Computed values

With PBE+D4, we obtain for In3GaP4 (space group P-43m) a theoretical direct band gap of 0.820 eV. In experiments on In0.75Ga0.25P (P63mc), the band gap is 1.6 eV (nanostructure, 10 K, photoluminescence assigned to band-to-band emission). Calculations on Bi2Sb2Se3Te3 (space group Cm) with PET-MAD-S 1.6+D3(BJ) (machine-learned potential) yield a Hill shear modulus of 16.76 GPa and a Hill-averaged Young's modulus of 42.74 GPa.